Simulation summary

formula; space group; case; functional; theoretical band gap [eV]; measured
Ti3CN2; C2/c, No. 15; -; r2SCAN meta-GGA; 0.0; -
LiMnO2; Fddd, No. 70; -2.25% (001) biaxial strain, out-of-plane dimension fixed; RPBE; 1.1; -
Hf3SnO8; P2/m, No. 10; -; HSE06@PBE; 5.0; -
PtO2; Fm-3m, No. 225; -; r2SCAN meta-GGA; 0.0; PtO2 (P-3m1): band gap 1.8 eV (nanostructure, quoted from Jin et al.)
Ge2SiN4; Cc, No. 9; under biaxial strain of -4.5% in the (010) plane; LAK; 3.6; -
W3ZrO8; P2/m, No. 10; -; r2SCAN meta-GGA; 0.0; -
LiTaO3; C2/c, No. 15; under biaxial strain of -1% in the (100) plane; PBE0@PBE; 6.7; unstrained LiTaO3 (R3c): band gap 4.7 eV
TiSnS3Te; P3m1, No. 156; under biaxial strain of +1% in the (0001) plane; PBE+D3(BJ); 0.0; -
ScGe2NbO6; Amm2; -1% biaxial strain in the (001) plane; HSE06 hybrid DFT; 4.0; -
Li4GeO4; P-1, No. 2; lattice fixed to that of Li4SiO4; PBE0@PBE; 6.7; -
CdIn2Se2Te2; C2; +3% uniaxial strain along [100]; PBEsol+D3(BJ); 0.8; -
GaAlNP; Pmm2, No. 25; +1.5% [100] uniaxial strain, lateral dimensions fixed; DFT (PBEsol); 0.0; -